Simulation summary

trigonal WMoB in P3m1, no. 156 was studied in r²SCAN, where its ΔHf equals -0.17 eV per atom.
trigonal CaZn2Sb2 in P-3m1, no. 164 (under biaxial strain of +2% in the (0001) plane, other dimensions fixed) was studied in AM05 (remark: doubtful), where its electronic density of states near the Fermi level (within about 0.2 eV) equals 0.051 states/eV per atom.
SrGe2 in P-3m1 was studied in PBEsol, where its elastic modulus C44 equals 40.42 GPa, its Hill-averaged Poisson ratio equals 0.256, its polycrystalline longitudinal elastic wave velocity vl equals 4.173 km/s, its vt (polycrystal) equals 2.391 km/s and its Debye temperature from elastic constants equals 271.4 K.
rock-salt calcium sulphide was studied in PBEsol, where its G_VRH equals 41.87 GPa, its Young's modulus E in the Hill approximation equals 102.4 GPa, its elastic modulus C11 equals 138.8 GPa, its elastic modulus C12 equals 22.99 GPa, its elastic modulus C44 equals 33.62 GPa and its Hill-averaged Poisson ratio equals 0.223.
Within EAM (force field), gold is found to have a V/N of 17.0 Å³ per atom. In the lab, it shows a volume of 16.88 Å³/atom (293 K, diffraction).
tetragonal NiSi3P4 in I-42m, no. 121 was studied in PBEsol (remark: without LO-TO splitting), where its maximum zone-center phonon frequency (no LO-TO splitting) equals 500 cm⁻¹.
B2NP in P3m1 was studied in PBEsol, where its G_VRH equals 192.8 GPa, its Young's modulus E in the Hill approximation equals 449.4 GPa, its elastic modulus C11 equals 469.0 GPa, its elastic modulus C12 equals 92.85 GPa, its elastic modulus C13 equals 61.10 GPa and its elastic modulus C33 equals 665.0 GPa.
Within PBEsol, sphalerite-type cadmium(II) selenide (under biaxial strain of +1.6% in the (001) plane, other dimensions fixed) is found to have an avg. NN distance rNN of 2.665 Å, a distance from cadmium to the closest atom in its first coordination shell of 2.665 Å and a longest Cd–X distance (X = first-shell neighbor) of 2.665 Å.
vacancy-ordered double perovskite caesium hexachloroplumbate(IV) in Fm-3m, no. 225 was studied in PET-OMAD-S (machine-learned potential), where its V/N equals 31.5 Å³ per atom. Experimentally, it has a volume of 31.39 Å³/atom (diffraction).
Na2Te in Fm-3m (-2.4% biaxial strain in the (001) plane) was studied in PBEsol, where its crystallographic density Dx equals 3.133 g/cc, its avg. NN distance rNN equals 3.104 Å, its distance from tellurium to the closest atom in its first coordination shell equals 3.104 Å, its longest Te–X distance (X = first-shell neighbor) equals 3.104 Å and its (001) out-of-plane strain equals 1.921 %. Experiment gives unstrained Na2Te (fluorite, Fm-3m) a density of 2.93 g/cm³ (X-ray).
cubic K2MgZnF6 in Fm-3m, no. 225 was studied in PBEsol, where its electron effective mass m* equals 0.52 m_0.
Within PBE0@PBE, rhombohedral B2AsSb in R3m, no. 160 (+3% [0001] uniaxial strain, lateral dimensions fixed) is found to have a calculated band-gap energy of 1.79 eV.